Rb<sub>5</sub>LaO<sub>4</sub> (rubidium lanthanum oxide) (space group Pmmn) by r2SCAN meta-GGA -> ε(0) 8.3
BeBC3N3 (space group R3m) by r2SCAN meta-GGA -> ε(0) 3.8
Na<sub>3</sub>LuTiO<sub>5</sub> (sodium lutetium titanium oxide) (space group P1) by HSE06 hybrid DFT -> ε(0) 19.1
orthorhombic BeSiN2 (space group Pna21) by r2SCAN meta-GGA -> ε(0) 8.4
MgBe<sub>2</sub>Cl<sub>6</sub> (magnesium beryllium chloride) (space group C2/m) by r2SCAN+rVV10 -> ε(0) 5.4
BiYO<sub>2</sub>Cl<sub>2</sub> (space group P2<sub>1</sub>/m) by r2SCAN+D4 -> ε(0) 16.9
neodymium orthotantalate (space group P2<sub>1</sub>/c) by r2SCAN meta-GGA -> ε(0) 39.9 [expt.: NdTaO4 (M-type fergusonite, I2/a, C2/c): static permittivity = 18.7 (ceramic, 300 K, infrared reflectivity fit)]
K<sub>3</sub>Bi<sub>2</sub>P<sub>3</sub>O<sub>12</sub> (space group C2/c) by r2SCAN meta-GGA -> ε(0) 14.2